Computed values

1. trigonal Zn5MgS4Se2 (space group P3m1), ε_biax = -1% in the (0001) plane: HSE06 theoretical band-gap energy 2.79 eV
2. rhombohedral PtPdBr6 (space group R-3): HSE06 (remark: doubtful: a missing or small moment may come from starting with too little spin, or none) theoretical band-gap energy 0.00 eV
3. Ti6Al2O (space group P-3m1): PBEsol theoretical band-gap energy 0.00 eV
4. marcasite-type RuN2, at 6 GPa: HSE06 theoretical band-gap energy 0.00 eV
5. cubic Al4P3N (space group Pm-3m): HSE06 theoretical band-gap energy 0.00 eV
6. Nb2Pt (space group I4/mcm), -0.8% biaxial strain in the (001) plane: HISS+SOC theoretical band-gap energy 0.00 eV [experiment: unstrained Nb2Pt (P42/mnm): band gap 0 eV (a metal, no gap)]
7. orthorhombic Pt3AlTa (space group Cmcm): HSE06 theoretical band-gap energy 0.00 eV
8. tetragonal CoFe2Ge (space group P4/mmm): HSE06 theoretical band-gap energy 0.00 eV
9. trigonal V2TiSrO8 (space group P-3m1): r2SCAN+D3(BJ) theoretical band-gap energy 2.68 eV
10. monoclinic MoW4Nb (space group C2/m): r²SCAN theoretical band-gap energy 0.00 eV
11. tetragonal ordered Mg0.75Zn0.25Pt (space group I4/mmm): r2SCAN+D3(BJ)-ATM theoretical band-gap energy 0.00 eV
12. cubic RuV2Ti (space group F-43m): HISS theoretical band-gap energy 0.00 eV
13. monoclinic Y2S3 (space group C2/m): DD-PBE0 theoretical band-gap energy 2.87 eV [experiment: Y2S3 (monoclinic, P21/m): band gap 2.58 eV]
14. tetragonal V4WMn (space group I-4m2): HSE06 theoretical band-gap energy 0.00 eV
15. orthorhombic IrPt (space group Pmmn): PBEsol theoretical band-gap energy 0.00 eV
16. Ba2SrInN (space group P4/mmm): PBEsol theoretical band-gap energy 0.00 eV
17. CaMgSi (space group P63mc): LDA theoretical band-gap energy 0.00 eV [experiment: CaMgSi (Pnma): band gap 0.26 eV (photoemission)]
18. tetragonal La2Mg3Ba (space group P4/mmm): sX-LDA theoretical band-gap energy 0.00 eV
19. orthorhombic Al3NiRh2Ti2Hf (space group Amm2): PBEsol theoretical band-gap energy 0.00 eV
20. orthorhombic SbO2At (space group Cmcm), ε_biax = +2% in the (001) plane: optB88-vdW (remark: doubtful: it relaxed to a cell whose proportions differ from the given one's by over 8%) theoretical band-gap energy 0.00 eV
21. orthorhombic AlNaH4 (space group Cmcm): DD-RSH-CAM theoretical band-gap energy 8.02 eV
22. rhombohedral HfScYMgO6 (space group R3), -3.6% biaxial strain in (0001), no Poisson relaxation: DD-r2SCANH theoretical band-gap energy 7.56 eV
23. Hf2CuPd (space group Fm-3m): vdW-DF-cx theoretical band-gap energy 0.00 eV
24. rhombohedral CuSiSbS (space group R3m): B3PW91 theoretical band-gap energy 1.40 eV